DFT results

| Formula | Symmetry | System | Functional | Result | lab value |
|---|---|---|---|---|---|
| NP-SnPtLa | - | - | r2SCAN meta-GGA | mean atomic volume 24.2 A^3/atom | volume = 23.63 Å³/atom (diffraction) |
| TaIrSn | F-43m | - | r2SCAN meta-GGA | heat of formation -0.62 eV atom⁻¹ | - |
| NbLaO<sub>4</sub> | #141 | - | r2SCAN meta-GGA | total magnetic moment per atom 0.00 μB per atom | - |
| AgSrSb | #194 | temperature: 600, bands: hse06, carriers: electrons, doping: 19 | derived from strained cells' stresses (r²SCAN) | P-wave velocity V<sub>P</sub> 3.8 km/s | - |
| half-Heusler PdMgSb | - | wavelength: 633, thickness: 10 | DFT (PBEsol) | smallest principal value of ħω_p 6.20 eV; principal plasma energy ratio ħω_p,mid/ħω_p,max 1; optical transmission window width above the lowest-energy plasmon 0.00 eV; power reflection coefficient at 633 nm 23 %; localized surface plasmon resonance quality factor −ε<sub>1</sub>/ε<sub>2</sub> at 633 nm 0.18; color coordinate L* 51 | - |
| InRhTb | #189 | - | r2SCAN meta-GGA | crystallographic density D<sub>x</sub> 9.86 g/cm^3; energy above the convex hull of competing phases 7 meV atom⁻¹; DOS(E<sub>F</sub>) 0.56 per eV per atom | - |
| orthorhombic SiS2 | Ibam | - | r²SCAN+D3 | crystallographic density D<sub>x</sub> 2.10 g/cm^3; energy above the convex hull of competing phases 6 meV atom⁻¹ | density = 2.02 g/cm³ (298 K) |
| ordered Ga<sub>0.5</sub>Al<sub>0.5</sub> | #139 | - | DFT (PBEsol) | calculated E<sub>g</sub> 0.00 eV | - |